{"formula": "tetragonal ZnAu", "sg": "P4/nmm", "xc": "LDA (VWN)", "calculated energy band gap [eV]": 0.0, "observed": "ZnAu (CsCl type, Pm-3m): band gap = 0 eV (a metal, no gap)"}
{"formula": "BaSrAsBr", "sg": "R3m", "xc": "DFT-HSE06", "calculated energy band gap [eV]": 2.0}
{"formula": "rhombohedral NbLa₂NaO₆", "sg": "R3", "xc": "evGW0@PBEsol", "calculated energy band gap [eV]": 6.2}
{"formula": "trigonal Hf₂C", "sg": "P-3m1", "xc": "DFT-HSE06", "calculated energy band gap [eV]": 0.0}
{"formula": "rhombohedral SrCaNF", "sg": "R3m", "xc": "DFT-HSE06", "calculated energy band gap [eV]": 2.6}
{"formula": "orthorhombic CdSr₂O₃", "sg": "Immm", "xc": "DFT (LDA)", "calculated energy band gap [eV]": 1.8}
{"formula": "tetragonal Rb₂SF₄Cl₂", "sg": "I4/m", "xc": "mBEEF", "calculated energy band gap [eV]": 2.1}
{"formula": "tetragonal Mg₄CsPAs₂", "sg": "P4/mmm", "case": "pressure: 3 GPa", "xc": "HISS", "calculated energy band gap [eV]": 2.0}
{"formula": "trigonal Cd₄Sn₂SeTe₅", "sg": "P3m1", "case": "in the unit cell of Sn₂Ge₄SeTe₅", "xc": "DFT (LDA)", "calculated energy band gap [eV]": 0.0}
{"formula": "hcp Cd", "sg": "P63/mmc", "case": "at 6 GPa", "xc": "DFT-HSE06", "calculated energy band gap [eV]": 0.0, "observed": "Cd (P63/mmc) at ambient pressure: band gap = 0 eV (a metal, no gap)"}
{"formula": "RbFeF6", "sg": "R-3m", "xc": "GW (G0W0 from r²SCAN)", "calculated energy band gap [eV]": 5.6}
{"formula": "tetragonal CaSrRb₂As₂", "sg": "P-4m2", "xc": "evGW@r²SCAN", "calculated energy band gap [eV]": 2.3}
{"formula": "orthorhombic Ge₄SSe₂Te", "sg": "Cmmm", "xc": "MN12-SX", "calculated energy band gap [eV]": 1.0}
{"formula": "monoclinic Ge₃Si", "sg": "C2/m", "xc": "DFT (LDA)", "calculated energy band gap [eV]": 0.4}
{"formula": "rhombohedral InNaO₂", "sg": "R3m", "xc": "DFT (LDA)", "calculated energy band gap [eV]": 1.8, "observed": "InNaO2 (layered structure): band gap = 3.9 eV"}
{"formula": "monoclinic MnBaSO", "sg": "P2₁/m", "xc": "DFT-HSE06", "calculated energy band gap [eV]": 3.1}
{"formula": "tetragonal Li₂MgSiTe₄", "sg": "I-42m", "case": "uniaxial strain ε = -1% along [100]", "xc": "r²SCAN0", "calculated energy band gap [eV]": 3.1}
{"formula": "BaSi6N8O", "sg": "Imm2", "xc": "B3LYP", "calculated energy band gap [eV]": 6.1}
{"formula": "tetragonal RhFr₂F₅", "sg": "P4/mmm", "case": "under biaxial strain of -3% in the (001) plane, other dimensions fixed", "xc": "r²SCAN-L", "calculated energy band gap [eV]": 0.3}
{"formula": "cubic AlNiRuHf", "sg": "F-43m", "xc": "r²SCAN+SOC", "calculated energy band gap [eV]": 0.0}
{"formula": "cubic Rh₇W", "sg": "Fm-3m", "xc": "DFT-PBEsol", "calculated energy band gap [eV]": 0.0}
{"formula": "tetragonal PtNaPO₄", "sg": "I4/mcm", "xc": "DFT-r2SCAN", "calculated energy band gap [eV]": 2.6}
{"formula": "Ti6ZnSi", "sg": "Pm-3", "xc": "DFT-HSE06", "calculated energy band gap [eV]": 0.0}
{"formula": "CsK4CuO2Se", "sg": "P4/mmm", "case": "-0.75% uniaxial strain along [001]", "xc": "HISS", "calculated energy band gap [eV]": 3.1}
{"formula": "CaV2Ga4", "sg": "I4/mmm", "xc": "PBEsol+SOC", "calculated energy band gap [eV]": 0.0}
{"formula": "TaNi2Ga", "sg": "P4/mmm", "xc": "r²SCAN+rVV10", "calculated energy band gap [eV]": 0.0}
{"formula": "orthorhombic PdPtMgSi", "sg": "Pmmm", "xc": "HSE12s+SOC", "calculated energy band gap [eV]": 0.0}
{"formula": "tetragonal IrNaRb₂Cl₆", "sg": "I4/m", "xc": "DFT-HSE06", "calculated energy band gap [eV]": 3.2}
{"formula": "GeSi5N8", "sg": "F-43m", "case": "+0.8% uniaxial strain along [111]", "xc": "RS-DDH", "calculated energy band gap [eV]": 5.1}
{"formula": "monoclinic ZrBa₂Li₂S₅", "sg": "C2/m", "case": "-1% (001) biaxial strain", "xc": "evGW0@r²SCAN", "calculated energy band gap [eV]": 2.5}
{"formula": "rhombohedral Cu₄Mo", "sg": "R-3m", "case": "in the unit cell of MoPd₄", "xc": "BEEF-vdW", "calculated energy band gap [eV]": 0.0}
{"formula": "monoclinic In₂ScYN₄", "sg": "C2/m", "xc": "DFT (LDA)", "calculated energy band gap [eV]": 1.8}